{"formula": "MgLuAlO4", "sg": "#74", "case": "+1% uniaxial strain along [010]", "xc": "HSE06", "calculated lowest direct bandgap [eV]": 4.992}
{"formula": "RbLiTeF6", "sg": "P312", "xc": "PBEsol+D3", "calculated lowest direct bandgap [eV]": 4.092}
{"formula": "SrPbHf2O6", "sg": "#44", "case": "on the lattice of BaPbHf2O6", "xc": "r2SCAN", "calculated lowest direct bandgap [eV]": 4.338}
{"formula": "Cu2ZnSiSe2Te2", "sg": "Fmm2", "xc": "HISS", "calculated lowest direct bandgap [eV]": 1.421}
{"formula": "Zn2AsBr", "sg": "#115", "xc": "PBEsol", "calculated lowest direct bandgap [eV]": 1.065}
{"formula": "SnSi2", "sg": "#119", "case": "+2% biaxial strain in the (001) plane, other dimensions held", "xc": "GW (G₀W₀@r2SCAN)", "calculated lowest direct bandgap [eV]": 0.810}
{"formula": "KGeO2H", "sg": "#63", "xc": "PBEsol", "calculated lowest direct bandgap [eV]": 3.381}
{"formula": "CsPbBr3", "sg": "#167", "case": "-3% biaxial strain in the (0001) plane", "xc": "ωB97X", "calculated lowest direct bandgap [eV]": 6.527, "strain energy [meV atom⁻¹]": 7.214, "mean in-plane stress (negative in compression) [GPa]": -0.895}
{"formula": "Ca3N2", "sg": "#164", "case": "+2.4% biaxial strain in the (10-10) plane, other dimensions held", "xc": "TPSSh", "calculated lowest direct bandgap [eV]": 2.216, "strain energy [meV atom⁻¹]": 7.829, "mean in-plane stress (negative in compression) [GPa]": 3.175, "lab value": "unstrained Ca3N2 (α, anti-bixbyite, Ia-3): band gap = 1.55 eV"}
{"formula": "LuSc2AlN4", "sg": "R3m", "xc": "r2SCAN", "calculated lowest direct bandgap [eV]": 1.710}
{"formula": "chalcopyrite CdGeAs2", "xc": "HSE06", "calculated lowest direct bandgap [eV]": 0.428, "lab value": "band gap = 0.57 eV"}
{"formula": "Al4PAsSb2", "sg": "#82", "xc": "LDA", "calculated lowest direct bandgap [eV]": 1.174}
{"formula": "MgZnO2", "sg": "#160", "case": "-1.5% uniaxial strain along [11-20]", "xc": "TASK", "calculated lowest direct bandgap [eV]": 3.259, "lab value": "MgZnO2 (alloy, P63mc): band gap = 4.5 eV (film)"}
{"formula": "RbKCa2P2", "sg": "#99", "case": "on the lattice of RbKCa2As2", "xc": "PBEsol", "calculated lowest direct bandgap [eV]": 1.583}
{"formula": "γ-Si3N4", "sg": "#227", "case": "+3% biaxial strain in the (111) plane", "xc": "HSE06", "calculated lowest direct bandgap [eV]": 3.978, "strain energy [meV atom⁻¹]": 37.82, "mean in-plane stress (negative in compression) [GPa]": 23.25, "lab value": "unstrained Si3N4 (c (cubic), Fd-3m): band gap = 4.8 eV"}
{"formula": "Ba2Sr2Ti2Te7Se", "sg": "P1", "xc": "HSE06", "calculated lowest direct bandgap [eV]": 1.678}
{"formula": "Sr3STe2", "sg": "#164", "xc": "WC", "calculated lowest direct bandgap [eV]": 2.274}
{"formula": "GaSb", "sg": "R-3m", "case": "+2% uniaxial strain along [0001], other dimensions held", "xc": "HSE06", "calculated lowest direct bandgap [eV]": 0.441, "lab value": "unstrained GaSb (F-43m): band gap = 0.67 eV (direct)"}
{"formula": "BaTiTa2O8", "sg": "#164", "xc": "DD-r2SCANH", "calculated lowest direct bandgap [eV]": 5.995}
{"formula": "SiGe", "sg": "P-6m2", "xc": "r2SCAN+SOC", "calculated lowest direct bandgap [eV]": 0.510}
{"formula": "ZrSe2Br2", "sg": "C2/m", "xc": "LDA", "calculated lowest direct bandgap [eV]": 1.098}
{"formula": "BiOF", "sg": "R-3m", "case": "on the lattice of ErOF", "xc": "WC", "calculated lowest direct bandgap [eV]": 3.146, "lab value": "unstrained BiOF (P4/nmm): band gap = 3.4 eV"}
{"formula": "Ag2NaLiZn2Se4", "sg": "#21", "xc": "GW (G₀W₀@PBEsol)", "calculated lowest direct bandgap [eV]": 2.381}
{"formula": "ZnS", "sg": "#160", "case": "on the lattice of ZnSe", "xc": "DSH+SOC", "calculated lowest direct bandgap [eV]": 3.253, "lab value": "unstrained ZnS (F-43m): band gap = 3.7 eV (295 K, optical transmission)"}
{"formula": "BaLa2SnO6", "sg": "#146", "xc": "HSEsol+SOC", "calculated lowest direct bandgap [eV]": 5.118, "harmonic mean of the directional hole effective masses [m0]": 1.936}
{"formula": "Rb2CaCl2I2", "sg": "#139", "case": "at 4.5 GPa", "xc": "r2SCAN", "calculated lowest direct bandgap [eV]": 4.575}
{"formula": "Al2Ge2O7", "sg": "C2/m", "xc": "EV93", "calculated lowest direct bandgap [eV]": 4.413}
{"formula": "CsZnSb", "sg": "#194", "xc": "HSE06", "calculated lowest direct bandgap [eV]": 1.077}
{"formula": "KNa2LaI6", "sg": "#146", "case": "+1.5% biaxial strain in the (0001) plane, other dimensions held", "xc": "LDA", "calculated lowest direct bandgap [eV]": 3.168}
{"formula": "CdZn2Se3", "sg": "Imm2", "case": "at 1 GPa", "xc": "HSE06", "calculated lowest direct bandgap [eV]": 2.034}
{"formula": "Ag2SeO4", "sg": "#70", "xc": "evGW@r2SCAN", "calculated lowest direct bandgap [eV]": 3.151}
{"formula": "AgHg2GaSe3S", "sg": "#8", "xc": "GW (G₀W₀@r2SCAN)", "calculated lowest direct bandgap [eV]": 0.533}